At the r2SCAN level, LiTa8W4N16 (P4/mmm) shows a volume of 10.6 Å³/atom.
At the HSE06 level, ordered Mg0.5Zn0.5O (Pmc2_1) shows a volume of 11.9 Å³/atom.
At the rev-vdW-DF2 level, Pd2MgLi2 (R-3m) shows a volume of 15.0 Å³/atom.
At the r2SCAN+U level, V2SrO4 (P2_1/c) shows a volume of 11.3 Å³/atom.
At the r2SCAN level, BiMgNa (Pbca) shows a volume of 27.9 Å³/atom.
At the HSE06 level, ditellurium pentoxide (C2/c) shows a volume of 13.5 Å³/atom. Measurements on Te2O5 (P21) find a volume of 13.85 Å³/atom (diffraction).
At the r2SCAN+rVV10 level, ordered SrThAs1.5P0.5 (R-3m) shows a volume of 28.9 Å³/atom.
According to r2SCAN+D4, SiB2C4SOClF27 (P1) has a volume of 14.3 Å³/atom.
According to r2SCAN+rVV10, Ni3Cd2O8 (C2/m) has a volume of 10.6 Å³/atom.
According to r2SCAN+rVV10, ordered Cs0.5Li0.5BeI1.5Br0.5Cl (P1) has a volume of 30.7 Å³/atom.
According to r2SCAN, ordered Ca2Mg0.5Hg0.5As2 (P2_1) has a volume of 25.4 Å³/atom.
According to r2SCAN, ordered Ge0.25Si0.75C (Pmn2_1) has a volume of 10.7 Å³/atom.
According to r2SCANh, BiAl4InSb4 (P3m1) has a volume of 30.9 Å³/atom.
According to PBEsol, Ni2Ir2Pt (I4/mmm) has a volume of 12.8 Å³/atom.
According to r2SCAN+rVV10, Be2SrB (C2/m) has a volume of 15.9 Å³/atom.
According to r2SCAN+rVV10, SnCrCuS3 (Pnma) has a volume of 18.7 Å³/atom.
According to r2SCAN+rVV10, ordered CsW1.5Mo1.5Se1.5S1.5 (P-6) has a volume of 24.5 Å³/atom.
At the r2SCAN level, V6SnO12 (R-3) shows a volume of 10.0 Å³/atom.
At the r2SCAN+rVV10 level, YB (P6/mmm) shows a volume of 17.2 Å³/atom.
At the r2SCAN+rVV10 level, TlTaW2Se6 (P-62m) shows a volume of 24.7 Å³/atom.
According to r2SCAN, GaIn6 (Pbcm) has a volume of 25.7 Å³/atom.
According to r2SCAN+rVV10, GeSiH3 (P-3) has a volume of 13.3 Å³/atom.
According to r2SCAN, AuPd4O5 (P4_2/m) has a volume of 13.0 Å³/atom.
According to r2SCAN+rVV10, K2Sn2O3 (Pmmn) has a volume of 20.4 Å³/atom. Measurements on K2Sn2O3 (R-3m) find a volume of 21.28 Å³/atom (diffraction).
At the r2SCAN level, HgAg3 (Pm-3m) shows a volume of 18.3 Å³/atom.
At the r2SCAN level, In4BaSe7 (Pmn2_1) shows a volume of 31.0 Å³/atom.
According to r2SCAN, Ca3InN (Pm-3m) has a volume of 23.9 Å³/atom.
At the r2SCAN level, Zr7MnCo12CuSn7 (F-43m) shows a volume of 16.2 Å³/atom.
According to r2SCAN+rVV10, PdK2P2 (Cmcm) has a volume of 25.7 Å³/atom. In the lab, it shows a volume of 26.05 Å³/atom (diffraction).
At the r2SCAN+rVV10 level, Rh2ScTmTe2 (P-4m2) shows a volume of 21.1 Å³/atom.
According to PBE0, Ra2LuTaO6 (P-3m1) has a volume of 15.8 Å³/atom.
At the r2SCAN level, Sr4La4Al5TaSi2O24 (P-42m) shows a volume of 10.9 Å³/atom.